Calculated properties

* P4Se4Br3Cl in Cm, #8: HSE06+D3(BJ) theoretical direct band gap 1.364 eV
* ScHfTaO6 in P4_2nm, #102, +4.5% [100] uniaxial strain: BEEF-vdW theoretical direct band gap 3.578 eV
* Au2AsPO8 in C2, #5, +2.4% [010] uniaxial strain: HSE06 theoretical direct band gap 3.606 eV
* half-Heusler TiCoAs, at p = 16 GPa: HSE06 theoretical direct band gap 2.935 eV
* Cu2SiS3 in Imm2, #44: HSE06 theoretical direct band gap 1.231 eV, G_Hill 36.19 GPa, aggregate Young's modulus Y (VRH) 94.25 GPa, νH 0.302, longitudinal acoustic velocity (polycrystalline average) 5.716 km/s, polycrystalline transverse sound velocity 3.044 km/s [expt.: Cu2SiS3 (Cc): band gap = 2.56 eV (powder)]
* Rb2Li2Cd2Se3S in C2: HSE06 theoretical direct band gap 2.573 eV
* GaAl3N4 in P-43m, #215, biaxially strained by +1.5% in the (001) plane, cell otherwise fixed: HSE06 theoretical direct band gap 4.532 eV [expt.: Al0.75Ga0.25N (alloy, wurtzite, P63mc): band gap = 5.25 eV (film, 300 K, deep-UV photoluminescence)]
* ScCu2GaO4 in P-3m1, +2.25% biaxial strain in the (0001) plane, other dimensions held: HSE06 theoretical direct band gap 3.301 eV
* wurtzite MgTe, +4.5% shear, axes [11-20] and [1-100]: HSE06 theoretical direct band gap 3.190 eV [expt.: unstrained MgTe (β, wurtzite, P63mc): band gap = 3.49 eV (direct)]
* orthorhombic BaSi2, -1% [010] uniaxial strain: HSE06 theoretical direct band gap 1.510 eV [expt.: BaSi2 (Pnma): smallest direct gap = 1.39 eV (film, 500 nm, 295 K, direct absorption edge from photocurrent spectrum)]
* CaSnO3 in Imma, #74: r2SCAN theoretical direct band gap 3.187 eV
* CdCN2 in R-3m, #166, +1.5% (11-20) biaxial strain: TASK theoretical direct band gap 3.910 eV
* Cd4SSe2Te in R3m, #160, biaxially strained by +2% in the (10-10) plane, cell otherwise fixed: HSE06 theoretical direct band gap 0.666 eV, strain-induced change in total energy 7.865 meV/atom, average of the two in-plane principal stresses (tension taken as positive) 2.044 GPa
* MgCdZnS3 in R3m, #160, -1% [11-20] uniaxial strain: HSE12s theoretical direct band gap 2.947 eV
* zircon-type ZrSiO4, +4.5% (110) biaxial strain: LDA (VWN) theoretical direct band gap 4.528 eV
* In3Ga4P7 in R3m, on the lattice of In3Ga4As7: HISS theoretical direct band gap 1.322 eV
* CdSnO3 in R-3c, #167: HSE06 theoretical direct band gap 2.516 eV [expt.: CdSnO3 (Pnma): band gap = 3.0 eV (powder)]
* LaAuSO2 in P21, -3.6% biaxial strain in the (001) plane: HSE12 theoretical direct band gap 3.027 eV, strain-induced change in total energy 16.76 meV/atom, average of the two in-plane principal stresses (tension taken as positive) -3.804 GPa
* Fr2BaCl4 in I4/mmm, #139: PBE0 theoretical direct band gap 6.334 eV
* CdZn3SSe3 in Cm, #8: TASK theoretical direct band gap 2.571 eV
* Ba2ScBiO6 in R-3: HSE06 (remark: doubtful) theoretical direct band gap 3.693 eV
* Ge3Ga3Sb3SeS2 in P31m, #157, -2% [11-20] uniaxial strain: HSE06+D3(BJ) theoretical direct band gap 0.647 eV, strain-induced change in total energy 2.793 meV/atom, σ (uniaxial, tension positive) -1.792 GPa
* BeZn3Te4 in P-4m2, #115, biaxially strained by +2.4% in the (100) plane, cell otherwise fixed: DD-RSH-CAM+SOC theoretical direct band gap 2.377 eV
* Ag2PbGeS2Se2 in C2, #5: r2SCAN theoretical direct band gap 1.484 eV